Calculated properties

With rev-vdW-DF2, we obtain for Sr2Bi2Se5 (P-3m1) a hole effective mass (harmonic mean over directions) of 0.439 mₑ, a G_VRH of 24.03 GPa, an E_Hill of 59.81 GPa, an elastic stiffness coefficient c11 of 79.86 GPa and an elastic stiffness coefficient c12 of 22.02 GPa.

Calculations on R-phase BiFeO₃ (at 4 GPa) with r²SCAN yield a calculated energy gap of 1.78 eV.

Calculations on Pb₂Ti₂P₃F₃ (Pmmm) with SevenNet-0 (machine-learned potential) yield a G_VRH of 39.27 GPa and an E_Hill of 102.7 GPa.

Calculations on Pt₅InSi (P4/mmm) with GGA-PBEsol yield a heat of formation of -0.55 eV atom⁻¹.

With GGA-PBEsol, we obtain for hcp Sn (P6₃/mmc) (remark: without LO-TO splitting) a highest Γ-point phonon frequency of 114 cm^-1. Experiment gives Sn (β-Sn, I41/amd) a highest zone-centre phonon of 132.5 cm⁻¹ (Γ5 mode, neutron scattering).

With GGA-PBEsol, we obtain for 14H-SiC (+1.6% uniaxial strain along [11-20]) a lattice parameter a of 3.085 Å, a c-axis lattice parameter of 35.22 Å, a mass per unit volume of 3.181 g/cm3, an average nearest-neighbor distance of 1.888 Å, a shortest Si–neighbor distance in the first coordination shell of 1.887 Å and a first-shell Si bond distance (max.) of 1.901 Å. Measurements on unstrained SiC (P3m1) find a = 3.08, c = 35.277 Å (diffraction). Measurements on unstrained SiC (P63mc) find a density of 3.217 g/cm³ (green abrasive grain, 99.5% SiC).

Calculations on In₂GaPAs₂ (Immm) with PET-OMat-S (machine-learned potential) (remark: without LO-TO splitting) yield a highest Γ-point phonon frequency of 206 cm^-1.

Calculations on GeSiO₄ (I-4) with GGA-PBE yield a volume of 15.7 Å3/atom.

Calculations on a two-dimensional (2D) nanosheet of TlGaTe₂ (+1.5% uniaxial strain in its plane, at right angles to a shortest lattice vector) with PET-OMat-S+D3(BJ) (machine-learned potential) yield a strain-induced change in total energy of 1.104 meV/atom and an in-plane uniaxial stress (+ tensile, − compressive) of 0.596 N/m.

Calculations on Ti₂GeO₆ (C222) with WC (remark: doubtful) yield a hole effective mass (harmonic mean over directions) of 2.286 mₑ.

With GGA-PBEsol, we obtain for ZnNiO₂ (R-3m) (on the lattice of CdNiO2) an average nearest-neighbor distance of 2.203 Å and a mean Zn-site bond distance (CN = 6) of 2.233 Å.

Calculations on GeScInSe₄ (I-4m2) with LAK (remark: doubtful) yield a density of states within about 0.2 eV of the Fermi energy of 0.153 states/eV per atom.

Calculations on Cu₅AuSn₂ (Amm2) with PET-OMat-S (machine-learned potential) yield a heat of formation of -0.01 eV atom⁻¹.

With PBE+D3(BJ), we obtain for alpha-quartz SiO₂ (P3₂21) (+2.25% uniaxial strain along [0001]) an orientationally averaged electronic relative permittivity ε_r,∞ of 2.438. When unstrained SiO2 (α-quartz, P3121) is measured, the electronic permittivity is 2.4.

Calculations on WTi₃Si₄ (Pm) with GGA-PBEsol yield a lattice parameter a of 4.923 Å, a cell length b of 3.656 Å, a c-axis lattice parameter of 6.340 Å, a mass per unit volume of 6.399 g/cm3, an average nearest-neighbor distance of 2.457 Å and a β (conventional cell) of 90.59 deg.

Calculations on rutile-type MnF₂ with SevenNet-l3i5 (machine-learned potential) yield a G_VRH of 24.98 GPa, an E_Hill of 67.71 GPa, a Poisson's ratio ν_H in the Hill approximation of 0.355, a longitudinal wave velocity of the polycrystalline aggregate of 5.460 km s⁻¹, a transverse wave speed c_T in a polycrystalline solid of 2.588 km s⁻¹ and a θ_D from elastic constants of 361.5 K. In experiments on MnF2 (P42/mnm), the shear modulus is 30.8 GPa (rutile, 298 K, Hill average from single-crystal elastic constants, ultrasonic pulse), the Poisson's ratio is 0.341 (rutile, 300 K, Hill average of single-crystal constants, pulse ultrasonic), the longitudinal speed of sound is 5.738 km/s (rutile, 298 K, isotropic Hill average from single-crystal elastic constants, resonance), the transverse speed of sound is 2.802 km/s (rutile, 298 K, isotropic Hill average from single-crystal elastic constants, ultrasonic pulse) and the Debye temperature is 397.5 K (rutile, 298 K, from elastic constants, from Hill average sound velocities at room temperature, ultrasonic pulse).